Relaxed structures from a DFT study of Zr on C's site in Si2CN4 (Aea2)

They can include metastable forms and reference structures, such as a clean host or a free molecule. Learned potentials proposed many of the starting structures, and made any amorphous part.

A periodic cell (C23N96Si48Zr), relaxed in r2SCAN:
168
Lattice="0 -13.9259 0 0 0 -14.5487 10.9346 -6.963 -7.2743" pbc="T T T"
N 10.721 -19.449 -21.298
N 10.243 -16.803 -21.108
Zr 10.933 -20.886 -20.11
Si 8.83 -9.733 -19.464
Si 7.611 -18.03 -19.391
Si 10.346 -16.669 -19.408
N 8.848 -7.97 -19.312
C 8.25 -6.894 -19.196
N 7.801 -5.795 -19.054
C 10.933 -13.924 -18.971
N 10.58 -15.074 -18.917
N 7.515 -10.52 -18.668
N 10.283 -10.207 -18.664
N 8.866 -17.146 -18.638
Si 8.695 -16.711 -16.974
Si 7.693 -11.03 -17.025
Si 4.929 -9.752 -16.984
Si 10.45 -9.822 -16.994
Si 5.966 -4.1 -16.975
N 8.092 -12.675 -16.893
C 8.191 -13.877 -16.84
N 10.887 -8.169 -16.848
C 10.933 -6.961 -16.824
C 5.447 -6.927 -16.764
N 5.582 -5.73 -16.757
N 8.291 -15.079 -16.743
N 5.322 -8.127 -16.721
N 6.176 -10.714 -16.255
N 7.486 -17.688 -16.225
N 10.21 -17.076 -16.217
N 3.418 -10.117 -16.24
N 8.928 -10.111 -16.235
N 4.768 -3.138 -16.209
Si 7.654 -18.074 -14.559
Si 6.017 -11.116 -14.587
Si 3.248 -9.801 -14.558
Si 8.754 -9.781 -14.553
Si 2.24 -4.208 -14.564
Si 4.935 -16.751 -14.528
Si 10.373 -16.736 -14.535
Si 0.409 -11.052 -14.53
N 5.682 -12.758 -14.372
N 2.857 -5.777 -14.398
N 10.736 -15.111 -14.268
C 5.512 -13.95 -14.326
C 10.933 -13.923 -14.297
N 8.378 -8.157 -14.298
C 2.865 -6.981 -14.343
C 8.219 -6.963 -14.337
N 8.069 -5.768 -14.328
N 5.35 -15.141 -14.215
N 2.899 -8.182 -14.228
N 0.21 -1.436 -14.022
N 6.137 -17.763 -13.799
N 8.86 -17.104 -13.797
N 7.526 -10.751 -13.82
N 2.006 -10.746 -13.838
N 4.77 -10.199 -13.822
N 10.266 -10.14 -13.805
N 0.688 -4.08 -13.835
N 3.407 -3.165 -13.79
Si 2.101 -11.152 -12.191
Si 8.706 -16.77 -12.114
Si 7.686 -11.124 -12.139
Si 4.907 -9.877 -12.142
Si 10.409 -9.782 -12.122
Si 0.586 -4.216 -12.134
Si 6.016 -4.236 -12.126
Si 3.321 -2.855 -12.116
N 2.085 -12.916 -12.04
C 10.932 -20.885 -11.89
C 2.682 -13.991 -11.921
C 8.178 -13.956 -11.898
N 8.051 -12.757 -11.911
N 10.742 -8.149 -11.867
C 5.42 -7.054 -11.89
N 5.677 -5.875 -11.888
N 8.299 -15.154 -11.828
N 3.131 -15.091 -11.778
N 5.156 -8.231 -11.835
N 0.352 -5.812 -11.649
N 7.519 -17.778 -11.371
N 10.228 -17.108 -11.381
N 6.164 -10.787 -11.393
N 0.649 -10.679 -11.389
N 3.415 -10.366 -11.393
N 8.898 -10.162 -11.377
N 2.066 -3.739 -11.363
N 4.806 -3.269 -11.366
Si 3.239 -9.856 -9.75
Si 7.681 -18.11 -9.683
Si 4.966 -16.785 -9.701
Si 10.38 -16.737 -9.704
Si 0.48 -11.063 -9.719
Si 6.003 -11.133 -9.711
Si 8.759 -9.806 -9.69
Si 2.237 -4.175 -9.7
N 0.044 -12.715 -9.573
N 2.842 -8.212 -9.619
C 2.739 -7.009 -9.566
N 5.351 -15.155 -9.485
N 10.714 -15.105 -9.475
C 5.485 -13.958 -9.492
C 10.932 -13.922 -9.5
N 2.637 -5.808 -9.47
N 5.607 -12.757 -9.449
N 8.369 -8.187 -9.428
C 8.22 -6.992 -9.44
N 8.045 -5.801 -9.403
N 8.87 -17.104 -8.951
N 2.003 -10.773 -8.96
N 7.513 -10.768 -8.966
N 4.756 -10.171 -8.98
N 10.265 -10.173 -8.95
N 3.446 -3.198 -8.951
N 6.163 -17.747 -8.934
N 0.721 -3.808 -8.943
Si 8.691 -16.675 -7.289
Si 2.177 -11.103 -7.277
Si 7.683 -11.083 -7.284
Si 4.914 -9.768 -7.312
Si 10.522 -9.832 -7.256
Si 0.558 -4.147 -7.261
Si 5.998 -4.134 -7.253
Si 3.277 -2.81 -7.285
N 2.864 -15.116 -7.055
N 8.075 -15.107 -7.119
C 2.712 -13.921 -7.062
C 8.066 -13.903 -7.066
N 5.248 -8.126 -7.099
C 5.419 -6.934 -7.052
N 2.552 -12.727 -7.021
N 8.033 -12.702 -6.955
N 0.196 -5.772 -6.992
N 5.583 -5.743 -6.94
N 8.925 -10.137 -6.563
N 7.525 -17.719 -6.516
N 0.665 -10.744 -6.529
N 6.162 -10.685 -6.549
N 3.405 -10.133 -6.545
N 2.071 -3.78 -6.522
N 4.795 -3.122 -6.525
Si 4.916 -16.649 -4.853
Si 6.022 -11.007 -4.868
Si 3.246 -9.758 -4.865
Si 0.521 -11.1 -4.846
Si 2.225 -4.112 -4.839
N 5.261 -15.01 -4.615
C 5.511 -13.83 -4.617
N 0.188 -12.732 -4.589
N 5.771 -12.652 -4.562
N 2.883 -8.125 -4.638
C 2.753 -6.926 -4.623
N 2.63 -5.728 -4.55
N 6.125 -17.616 -4.091
N 2.033 -10.718 -4.103
N 4.768 -10.097 -4.117
N 0.703 -3.773 -4.107
N 3.413 -3.105 -4.097
Si 2.171 -11.076 -2.416
Si 0.552 -4.144 -2.43
Si 3.251 -2.772 -2.409
C 2.712 -13.889 -2.166
N 2.559 -12.695 -2.153
N 0.216 -5.776 -2.199
N 2.89 -15.08 -2.131
N 0.666 -10.708 -1.674
N 2.061 -3.776 -1.677

A periodic cell (C23N96Si48Zr, charge +2), relaxed in r2SCAN:
168
Lattice="0 -13.9259 0 0 0 -14.5487 10.9346 -6.963 -7.2743" pbc="T T T"
N 10.929 -19.604 -21.731
N 10.261 -16.926 -21.038
Si 7.717 -18.056 -19.389
Si 8.729 -9.749 -19.355
Si 10.419 -16.681 -19.337
N 8.361 -8.14 -19.054
C 8.238 -6.94 -19.121
N 8.115 -5.745 -19.127
N 10.812 -15.08 -18.956
N 6.185 -17.741 -18.652
N 7.523 -10.766 -18.665
N 10.262 -10.12 -18.653
N 8.898 -17.066 -18.622
Si 7.677 -11.155 -16.992
Si 4.937 -9.838 -16.979
Si 10.425 -9.813 -16.964
Si 6.035 -4.211 -16.984
Si 8.741 -16.768 -16.935
C 8.201 -13.971 -16.703
N 8.04 -12.778 -16.748
N 5.228 -8.208 -16.678
C 5.45 -7.024 -16.74
N 5.661 -5.838 -16.743
N 8.355 -15.162 -16.594
N 10.799 -8.205 -16.639
N 7.534 -17.775 -16.214
N 10.26 -17.149 -16.204
N 6.16 -10.795 -16.239
N 3.433 -10.261 -16.206
N 8.899 -10.193 -16.248
N 4.807 -3.251 -16.22
Si 5.989 -11.162 -14.565
Si 8.725 -9.833 -14.583
Si 2.205 -4.107 -14.57
Si 7.698 -18.134 -14.541
Si 4.983 -16.81 -14.54
Si 10.423 -16.799 -14.533
Si 0.477 -11.021 -14.491
Si 3.272 -9.796 -14.541
N 2.935 -8.137 -14.386
C 2.694 -6.955 -14.42
N 2.441 -5.771 -14.424
N 5.366 -15.186 -14.299
C 5.49 -13.987 -14.326
N 5.606 -12.786 -14.301
N 8.348 -8.218 -14.285
C 8.224 -7.019 -14.308
N 8.109 -5.82 -14.255
N 10.845 -15.192 -14.233
N 6.18 -17.799 -13.782
N 8.9 -17.141 -13.792
N 7.513 -10.808 -13.828
N 2.024 -10.711 -13.79
N 4.78 -10.186 -13.799
N 10.259 -10.179 -13.845
N 0.7 -3.663 -13.8
N 3.454 -3.216 -13.801
Si 7.666 -11.154 -12.159
Si 10.393 -9.782 -12.2
Si 8.733 -16.737 -12.137
Si 2.187 -11.135 -12.128
Si 4.932 -9.839 -12.118
Si 6.045 -4.219 -12.1
Si 0.537 -4.12 -12.129
Si 3.306 -2.85 -12.119
N 10.706 -8.102 -11.963
N 0.129 -5.742 -12
N 2.957 -15.147 -11.867
N 8.277 -15.14 -11.881
C 2.744 -13.959 -11.919
C 8.197 -13.939 -11.894
N 2.535 -12.773 -11.917
N 5.307 -8.213 -11.866
C 0.005 -6.932 -11.864
N 8.118 -12.738 -11.837
C 5.52 -7.029 -11.85
C 10.848 -6.917 -11.844
N 5.756 -5.847 -11.757
N 7.565 -17.745 -11.357
N 10.266 -17.005 -11.364
N 0.683 -10.755 -11.368
N 6.168 -10.801 -11.372
N 3.425 -10.204 -11.363
N 8.885 -10.14 -11.431
N 2.063 -3.81 -11.394
N 4.816 -3.251 -11.373
Si 8.592 -9.718 -9.813
Si 7.754 -18.013 -9.678
Si 4.976 -16.831 -9.696
Si 10.399 -16.575 -9.7
Si 0.528 -11.155 -9.698
Si 6.003 -11.186 -9.698
Si 3.258 -9.859 -9.685
N 8.072 -8.086 -9.715
Si 2.222 -4.213 -9.724
C 8.18 -6.9 -9.591
N 10.764 -14.922 -9.458
N 0.139 -12.777 -9.46
C 2.737 -7.041 -9.48
N 2.57 -5.847 -9.501
N 5.372 -15.21 -9.408
C 5.551 -14.018 -9.442
C 10.83 -13.717 -9.439
N 5.747 -12.826 -9.413
N 10.881 -12.501 -9.36
N 2.905 -8.233 -9.403
N 8.46 -5.71 -9.393
C 0.003 -0.046 -9.446
N 6.211 -17.821 -8.954
N 7.528 -10.723 -8.955
N 10.227 -9.826 -9.047
N 0.708 -3.847 -8.971
N 3.459 -3.273 -8.962
Zr 10.783 -20.299 -8.877
N 8.899 -16.965 -8.928
N 2.044 -10.832 -8.928
N 4.778 -10.235 -8.946
N 10.72 -8.459 -8.323
Si 2.196 -11.201 -7.253
Si 7.688 -11.05 -7.264
Si 4.916 -9.833 -7.28
Si 10.389 -9.741 -7.25
Si 0.545 -4.217 -7.301
Si 6.06 -4.205 -7.262
Si 3.292 -2.903 -7.293
Si 8.729 -16.641 -7.229
N 2.907 -15.208 -7.026
N 8.267 -15.04 -6.959
C 2.736 -14.015 -7.025
C 8.223 -13.837 -7.005
N 2.554 -12.824 -6.95
N 8.186 -12.631 -6.994
N 5.267 -8.2 -7.04
C 0.025 -7.029 -7.02
C 5.509 -7.02 -7.037
N 0.139 -5.828 -7.012
N 5.768 -5.842 -6.981
N 7.559 -17.691 -6.52
N 0.672 -10.853 -6.489
N 6.166 -10.759 -6.528
N 3.412 -10.213 -6.517
N 8.883 -10.014 -6.523
N 2.066 -3.87 -6.543
N 4.809 -3.259 -6.542
Si 4.976 -16.79 -4.878
Si 6.008 -11.139 -4.857
Si 3.267 -9.819 -4.852
Si 2.218 -4.181 -4.864
Si 0.509 -11.093 -4.802
N 5.325 -15.156 -4.641
C 5.486 -13.962 -4.649
N 5.634 -12.765 -4.595
N 2.868 -8.191 -4.6
C 2.673 -7.002 -4.579
N 2.458 -5.814 -4.488
N 0.032 -12.695 -4.263
N 2.052 -10.802 -4.084
N 4.779 -10.178 -4.107
N 0.711 -3.692 -4.135
N 3.454 -3.222 -4.12
Si 0.549 -4.011 -2.475
Si 3.346 -2.838 -2.458
Si 2.156 -11.104 -2.403
N 3.121 -15.05 -2.277
C 2.677 -13.949 -2.217
N 2.096 -12.854 -2.099
N 0.635 -10.672 -1.684
N 2.025 -3.648 -1.687

A periodic cell (C23N96Si48Zr, charge -2), relaxed in r2SCAN:
168
Lattice="0 -13.9259 0 0 0 -14.5487 10.9346 -6.963 -7.2743" pbc="T T T"
N 10.268 -17.03 -21.086
N 9.523 -8.518 -20.863
Si 8.842 -9.642 -19.594
Si 7.693 -18.119 -19.384
Si 10.394 -16.705 -19.415
N 8.121 -5.856 -19.354
N 10.713 -15.081 -19.069
C 8.184 -6.994 -18.847
N 7.514 -10.599 -18.71
N 6.176 -17.729 -18.644
N 8.889 -17.128 -18.642
N 10.256 -10.162 -18.631
N 8.328 -8.137 -18.537
Si 7.691 -11.016 -17.068
Si 8.724 -16.7 -16.98
Si 4.933 -9.763 -17.012
Si 10.421 -9.781 -16.989
Si 6.006 -4.122 -16.958
N 8.047 -12.677 -16.852
N 8.338 -15.073 -16.752
C 8.196 -13.871 -16.831
N 5.266 -8.125 -16.759
C 5.473 -6.941 -16.753
N 10.863 -8.164 -16.669
C 10.929 -6.963 -16.742
N 5.684 -5.754 -16.694
N 6.174 -10.701 -16.266
N 3.425 -10.105 -16.253
N 7.514 -17.671 -16.211
N 10.234 -17.072 -16.221
N 8.916 -10.139 -16.223
N 4.784 -3.167 -16.208
Si 0.492 -11.167 -14.585
Si 5.999 -11.086 -14.597
Si 3.238 -9.75 -14.574
Si 8.744 -9.795 -14.559
Si 7.676 -18.072 -14.541
Si 4.957 -16.744 -14.524
Si 10.384 -16.734 -14.538
Si 2.167 -4.06 -14.544
C 5.48 -13.919 -14.351
N 0.008 -12.732 -14.425
N 5.61 -12.721 -14.375
C 2.701 -6.911 -14.353
N 5.354 -15.118 -14.273
N 10.74 -15.105 -14.262
N 8.367 -8.167 -14.283
N 2.886 -8.106 -14.322
C 8.208 -6.974 -14.329
N 8.047 -5.778 -14.329
N 2.517 -5.717 -14.337
N 6.171 -17.72 -13.771
N 8.883 -17.113 -13.775
N 7.514 -10.761 -13.828
N 2.032 -10.73 -13.834
N 4.77 -10.125 -13.842
N 10.258 -10.146 -13.801
N 0.691 -3.632 -13.794
N 3.444 -3.166 -13.781
Si 2.159 -11.119 -12.174
Si 4.908 -9.8 -12.158
Si 8.702 -16.788 -12.084
Si 7.667 -11.127 -12.147
Si 10.379 -9.77 -12.122
Si 6.026 -4.191 -12.091
Si 0.545 -4.094 -12.14
Si 3.304 -2.813 -12.1
C 8.098 -13.984 -11.903
C 2.725 -13.931 -11.89
N 2.485 -12.752 -11.892
N 7.964 -12.786 -11.93
N 5.195 -8.169 -11.869
N 10.729 -8.126 -11.923
C 5.412 -6.987 -11.889
C 0.016 -6.936 -11.904
C 10.881 -6.932 -11.896
N 0.27 -5.762 -11.947
N 5.578 -5.794 -11.868
N 8.21 -15.186 -11.827
N 2.983 -15.108 -11.812
N 10.249 -17.041 -11.374
N 0.671 -10.716 -11.385
N 6.146 -10.74 -11.426
N 3.401 -10.191 -11.405
N 8.899 -10.215 -11.381
N 2.076 -3.773 -11.366
N 4.825 -3.187 -11.354
N 7.561 -17.854 -11.334
N 8.139 -8.063 -9.858
Si 5.971 -11.116 -9.757
Si 4.99 -16.768 -9.675
Si 10.389 -16.663 -9.693
Si 0.494 -11.101 -9.72
Si 3.229 -9.812 -9.737
Si 8.645 -9.672 -9.73
Si 2.227 -4.149 -9.697
Si 7.737 -18.238 -9.622
N 5.486 -12.742 -9.641
N 10.681 -15 -9.473
C 5.431 -13.941 -9.531
N 0.059 -12.718 -9.471
N 2.821 -8.186 -9.484
C 2.717 -6.984 -9.495
N 5.363 -15.14 -9.376
C 10.857 -13.806 -9.45
N 2.607 -5.783 -9.443
N 8.88 -17.071 -8.957
N 2.016 -10.778 -8.967
N 7.475 -10.776 -8.987
N 4.744 -10.161 -8.99
C 8.46 -7.148 -8.993
N 8.182 -5.82 -8.977
N 6.182 -17.772 -8.935
N 10.186 -9.99 -8.913
N 0.715 -3.788 -8.942
N 3.458 -3.199 -8.932
N 7.392 -13.031 -7.406
Si 8.747 -16.76 -7.274
Si 7.571 -11.331 -7.341
Si 2.169 -11.118 -7.287
Si 4.912 -9.816 -7.316
Si 6.019 -4.195 -7.268
Si 0.557 -4.132 -7.267
Si 3.306 -2.827 -7.26
Si 10.126 -9.883 -7.171
C 7.851 -14.11 -7.15
N 2.961 -15.119 -6.996
C 2.741 -13.934 -7.033
N 2.521 -12.748 -7.009
N 5.266 -8.181 -7.047
C 0.007 -6.953 -7.019
C 5.425 -6.99 -7.034
Zr 9.17 -6.468 -7.021
N 0.209 -5.766 -6.987
N 5.585 -5.796 -6.939
N 8.256 -15.21 -6.847
N 6.112 -10.768 -6.565
N 3.389 -10.143 -6.561
N 7.581 -17.846 -6.54
N 0.664 -10.746 -6.528
N 2.069 -3.77 -6.497
N 4.83 -3.183 -6.513
N 8.908 -10.889 -6.445
Si 6.034 -11.054 -4.874
Si 3.253 -9.766 -4.887
Si 4.971 -16.724 -4.841
Si 0.508 -11.082 -4.84
Si 2.202 -4.104 -4.807
N 2.889 -8.124 -4.66
N 5.361 -15.1 -4.582
C 5.523 -13.899 -4.607
N 0.112 -12.699 -4.56
N 5.689 -12.706 -4.572
C 2.719 -6.931 -4.619
N 2.549 -5.739 -4.523
N 2.034 -10.715 -4.126
N 4.762 -10.126 -4.137
N 0.695 -3.705 -4.066
N 3.45 -3.147 -4.088
Si 2.179 -11.046 -2.44
Si 0.472 -4.009 -2.373
Si 3.273 -2.765 -2.412
N 2.962 -15.053 -2.168
C 2.745 -13.865 -2.204
N 2.558 -12.677 -2.2
N 0.09 -5.648 -2.103
N 0.703 -10.621 -1.692
N 2.027 -3.694 -1.67

A periodic cell (C23N96Si48Zr, charge -4), relaxed in r2SCAN with forces of up to 0.20 eV/Å left:
168
Lattice="0 -13.9259 0 0 0 -14.5487 10.9346 -6.963 -7.2743" pbc="T T T"
N 10.679 -19.387 -21.552
N 10.803 -8.302 -21.601
N 10.258 -16.747 -21.057
C 8.376 -7.033 -19.711
Si 7.737 -18.292 -19.38
Si 10.353 -16.689 -19.357
Si 8.733 -9.753 -19.416
N 8.313 -8.203 -19.067
N 8.012 -5.938 -19.031
N 10.685 -15.112 -18.808
N 6.192 -17.8 -18.646
N 8.865 -17.157 -18.632
N 7.521 -10.819 -18.646
N 10.26 -10.224 -18.641
Si 8.714 -16.795 -16.97
Si 7.679 -11.135 -16.978
Si 4.926 -9.823 -16.988
Si 10.411 -9.818 -16.992
Si 6.019 -4.21 -16.978
C 10.908 -6.998 -16.765
N 8.304 -15.171 -16.673
C 8.158 -13.975 -16.707
N 8 -12.779 -16.671
N 5.266 -8.189 -16.748
N 10.786 -8.195 -16.692
C 5.443 -6.997 -16.731
N 5.572 -5.803 -16.624
N 7.514 -17.761 -16.2
N 10.228 -17.132 -16.195
N 6.163 -10.759 -16.22
N 3.428 -10.194 -16.224
N 8.923 -10.221 -16.199
N 4.822 -3.188 -16.224
Si 3.248 -9.788 -14.56
Si 2.248 -4.127 -14.553
Si 7.683 -18.096 -14.532
Si 4.968 -16.766 -14.545
Si 10.406 -16.78 -14.516
Si 6.004 -11.111 -14.545
Si 0.408 -10.98 -14.533
Si 8.758 -9.805 -14.538
N 2.946 -8.135 -14.353
C 2.864 -6.932 -14.402
N 2.811 -5.728 -14.398
N 5.383 -15.142 -14.287
N 10.832 -15.138 -14.297
C 5.503 -13.943 -14.316
N 5.631 -12.743 -14.284
N 8.314 -8.184 -14.337
C 8.206 -6.984 -14.32
N 8.072 -5.788 -14.241
N 6.165 -17.75 -13.784
N 8.874 -17.091 -13.794
N 7.52 -10.764 -13.791
N 2.002 -10.676 -13.803
N 4.765 -10.167 -13.796
N 10.276 -10.086 -13.766
N 0.727 -3.967 -13.795
N 3.453 -3.147 -13.777
Si 2.133 -11.118 -12.163
Si 8.717 -16.738 -12.113
Si 7.671 -11.111 -12.108
Si 4.894 -9.83 -12.113
Si 10.396 -9.629 -12.062
Si 0.571 -4.182 -12.111
Si 6.045 -4.191 -12.105
Si 3.314 -2.812 -12.094
N 8.15 -15.153 -11.916
C 2.737 -13.934 -11.897
C 8.092 -13.95 -11.907
N 2.501 -12.754 -11.929
C 5.453 -7.009 -11.874
N 5.652 -5.821 -11.854
N 3.019 -15.105 -11.779
N 8.008 -12.75 -11.848
N 5.236 -8.195 -11.839
N 10.597 -8.029 -11.725
C 0.02 -6.981 -11.681
N 0.307 -5.814 -11.737
N 10.68 -19.63 -11.529
N 7.563 -17.784 -11.377
N 10.258 -16.922 -11.388
N 6.132 -10.776 -11.38
N 0.66 -10.721 -11.368
N 3.387 -10.208 -11.361
N 8.882 -10.179 -11.374
N 2.089 -3.777 -11.354
N 4.832 -3.221 -11.359
C 10.197 -6.885 -11.227
C 9.038 -6.928 -10.034
Si 7.854 -18.225 -9.709
Si 5.049 -16.841 -9.678
Si 10.355 -16.63 -9.69
Si 0.488 -11.135 -9.708
Si 6.016 -11.126 -9.697
Si 3.224 -9.857 -9.684
Si 8.826 -9.748 -9.698
Si 2.235 -4.168 -9.686
C 5.567 -13.997 -9.464
N 0.13 -12.766 -9.476
N 5.706 -12.796 -9.483
C 2.733 -7.013 -9.463
N 8.518 -5.817 -9.517
N 5.428 -15.199 -9.396
N 10.495 -14.965 -9.389
N 2.888 -8.21 -9.431
N 8.747 -8.076 -9.421
N 2.579 -5.816 -9.439
N 6.25 -17.879 -8.98
N 7.487 -10.634 -8.952
N 8.872 -17.056 -8.928
N 1.994 -10.795 -8.916
N 10.225 -10.399 -8.925
N 4.732 -10.244 -8.935
N 0.725 -3.789 -8.928
N 3.504 -3.252 -8.946
Si 7.669 -11.123 -7.302
Si 4.889 -9.872 -7.257
Si 10.441 -9.867 -7.26
Zr 9.469 -6.911 -7.314
Si 6.086 -4.251 -7.286
Si 3.337 -2.891 -7.274
Si 8.696 -16.721 -7.243
N 7.933 -12.792 -7.242
Si 2.127 -11.187 -7.233
Si 0.536 -4.124 -7.244
C 7.997 -13.986 -7.127
N 3.001 -15.179 -7.027
N 8.015 -15.185 -6.974
C 2.752 -14 -7.044
N 2.528 -12.816 -7.024
N 5.206 -8.235 -7.016
C 5.445 -7.053 -7.041
C 0.012 -6.971 -7.037
N 5.65 -5.867 -7.028
N 0.127 -5.766 -7
N 7.579 -17.829 -6.525
N 0.621 -10.848 -6.467
N 6.136 -10.804 -6.526
N 8.918 -10.329 -6.499
N 3.37 -10.23 -6.503
N 2.082 -3.816 -6.531
N 4.847 -3.277 -6.539
Si 5.012 -16.832 -4.862
Si 6.01 -11.155 -4.842
Si 3.2 -9.867 -4.824
Si 2.219 -4.151 -4.846
Si 0.384 -11.24 -4.741
N 2.569 -5.812 -4.652
N 5.371 -15.191 -4.638
C 5.495 -13.992 -4.643
N 5.614 -12.791 -4.595
N 2.837 -8.216 -4.568
C 2.704 -7.013 -4.631
N 1.987 -10.846 -4.088
N 4.747 -10.214 -4.105
N 0.725 -3.704 -4.11
N 3.478 -3.221 -4.109
Si 2.122 -11.097 -2.39
Si 0.604 -4.134 -2.442
Si 3.321 -2.779 -2.441
N 3.061 -15.047 -2.259
N 0.574 -5.825 -2.296
C 2.7 -13.897 -2.172
C 0.06 -6.912 -2.228
N 2.386 -12.739 -2.047
N 0.698 -10.513 -1.655
N 2.087 -3.687 -1.663

A periodic cell (C23N96Si48Zr, charge -3, atomic moments summing to 0.6 μB), relaxed in r2SCAN:
168
Lattice="0 -13.9259 0 0 0 -14.5487 10.9346 -6.963 -7.2743" pbc="T T T"
N 10.607 -19.34 -21.552
N 10.722 -8.23 -21.596
N 10.26 -16.71 -21.052
C 8.314 -6.991 -19.55
Si 7.73 -18.178 -19.381
Si 10.364 -16.638 -19.353
Si 8.735 -9.782 -19.424
N 8.307 -8.195 -19.124
N 8.048 -5.85 -19.042
N 10.683 -15.064 -18.798
N 6.19 -17.78 -18.641
N 8.871 -17.107 -18.623
N 7.505 -10.774 -18.646
N 10.253 -10.171 -18.645
Si 8.713 -16.752 -16.953
Si 7.67 -11.106 -16.975
Si 4.913 -9.819 -16.99
Si 10.409 -9.786 -16.983
Si 6.016 -4.191 -16.966
N 5.271 -8.183 -16.772
C 10.886 -6.958 -16.77
N 8.286 -15.138 -16.659
C 8.162 -13.939 -16.712
N 8.028 -12.741 -16.696
N 10.772 -8.157 -16.708
C 5.456 -6.994 -16.745
N 5.618 -5.803 -16.647
N 7.518 -17.741 -16.203
N 10.228 -17.086 -16.193
N 6.152 -10.749 -16.22
N 3.417 -10.185 -16.227
N 8.905 -10.169 -16.212
N 4.812 -3.194 -16.22
Si 3.232 -9.785 -14.561
Si 2.235 -4.114 -14.561
Si 7.694 -18.068 -14.527
Si 4.967 -16.763 -14.541
Si 10.406 -16.741 -14.509
Si 5.993 -11.102 -14.544
Si 0.397 -10.951 -14.531
Si 8.743 -9.768 -14.542
C 2.819 -6.933 -14.4
N 2.744 -5.73 -14.402
N 5.377 -15.136 -14.296
N 10.843 -15.106 -14.281
C 5.502 -13.938 -14.318
N 5.637 -12.739 -14.282
N 8.28 -8.153 -14.341
N 2.911 -8.135 -14.346
C 8.211 -6.951 -14.316
N 8.12 -5.75 -14.243
N 6.169 -17.747 -13.785
N 8.868 -17.044 -13.79
N 1.992 -10.687 -13.803
N 7.511 -10.739 -13.801
N 4.749 -10.159 -13.799
N 10.267 -10.047 -13.779
N 0.718 -3.89 -13.801
N 3.451 -3.153 -13.781
Si 2.121 -11.115 -12.157
Si 8.712 -16.699 -12.105
Si 7.67 -11.088 -12.118
Si 4.887 -9.822 -12.118
Si 10.385 -9.589 -12.075
Si 6.051 -4.186 -12.106
Si 0.566 -4.135 -12.123
Si 3.318 -2.804 -12.101
N 8.138 -15.123 -11.883
C 2.723 -13.927 -11.895
C 8.096 -13.919 -11.898
N 2.437 -12.758 -11.901
N 8.031 -12.718 -11.859
C 5.457 -7.003 -11.877
N 5.685 -5.82 -11.85
N 3.041 -15.089 -11.809
N 5.222 -8.185 -11.849
N 0.257 -5.76 -11.778
N 10.582 -7.989 -11.737
C 0.001 -6.932 -11.695
N 10.651 -19.59 -11.525
N 7.564 -17.759 -11.377
N 10.257 -16.884 -11.387
N 6.127 -10.766 -11.387
N 0.651 -10.688 -11.366
N 3.382 -10.209 -11.367
N 8.871 -10.145 -11.384
N 2.078 -3.749 -11.356
N 4.831 -3.221 -11.361
C 10.176 -6.849 -11.236
C 9.027 -6.895 -10.043
Si 7.859 -18.19 -9.711
Si 5.045 -16.831 -9.681
Si 10.361 -16.605 -9.688
Si 0.48 -11.097 -9.705
Si 6.01 -11.114 -9.704
Si 3.219 -9.848 -9.691
Si 8.812 -9.713 -9.713
Si 2.227 -4.154 -9.691
C 5.568 -13.987 -9.465
N 5.721 -12.786 -9.473
N 0.078 -12.723 -9.487
C 2.714 -7.004 -9.479
N 2.547 -5.808 -9.457
N 8.529 -5.782 -9.495
N 5.417 -15.187 -9.406
N 2.883 -8.199 -9.448
N 8.725 -8.039 -9.431
N 10.548 -14.962 -9.333
N 6.254 -17.862 -8.977
N 7.482 -10.608 -8.963
N 8.871 -17.019 -8.926
N 1.989 -10.783 -8.918
N 10.22 -10.332 -8.931
N 4.725 -10.234 -8.94
N 0.718 -3.76 -8.935
N 3.502 -3.247 -8.947
Zr 9.415 -6.845 -7.364
Si 7.659 -11.094 -7.316
Si 4.872 -9.862 -7.264
Si 10.427 -9.812 -7.273
Si 6.096 -4.244 -7.289
Si 3.336 -2.885 -7.275
Si 8.702 -16.673 -7.248
N 7.96 -12.752 -7.227
Si 2.112 -11.184 -7.235
Si 0.523 -4.096 -7.248
C 8.004 -13.948 -7.121
N 3.037 -15.168 -7.017
N 8.008 -15.147 -6.972
C 2.749 -13.996 -7.044
N 2.484 -12.821 -7.032
N 5.155 -8.213 -7.019
C 5.471 -7.052 -7.043
C 0.003 -6.937 -7.032
N 5.792 -5.891 -7.014
N 0.098 -5.731 -7.006
N 7.586 -17.789 -6.518
N 0.611 -10.824 -6.467
N 6.134 -10.774 -6.528
N 8.902 -10.284 -6.506
N 3.364 -10.236 -6.507
N 2.07 -3.797 -6.536
N 4.841 -3.301 -6.536
Si 4.993 -16.823 -4.864
Si 2.203 -4.133 -4.851
Si 5.996 -11.14 -4.848
Si 3.187 -9.857 -4.831
N 5.362 -15.183 -4.651
C 5.503 -13.985 -4.658
Si 0.372 -11.21 -4.742
N 2.534 -5.799 -4.65
N 5.646 -12.787 -4.614
N 2.84 -8.2 -4.586
C 2.685 -6.999 -4.639
N 1.976 -10.831 -4.087
N 4.734 -10.209 -4.107
N 0.718 -3.656 -4.118
N 3.47 -3.217 -4.108
Si 0.585 -4.095 -2.456
Si 2.111 -11.094 -2.392
Si 3.313 -2.773 -2.443
N 3.07 -15.039 -2.258
N 0.492 -5.777 -2.331
C 2.701 -13.891 -2.177
C 0.046 -6.886 -2.219
N 2.376 -12.737 -2.052
N 0.685 -10.519 -1.655
N 2.074 -3.677 -1.671
